r²SCAN+D4 gives B2 CuZn a compressional wave velocity v_p of 4.77 km/s, a transverse sound velocity v_t of 2.20 km/s and a Debye temperature (Θ_D) of 288 K. Experiment gives CuZn (Pm-3m) a Debye temperature of 288 K (from elastic constants, low-temperature elastic constants).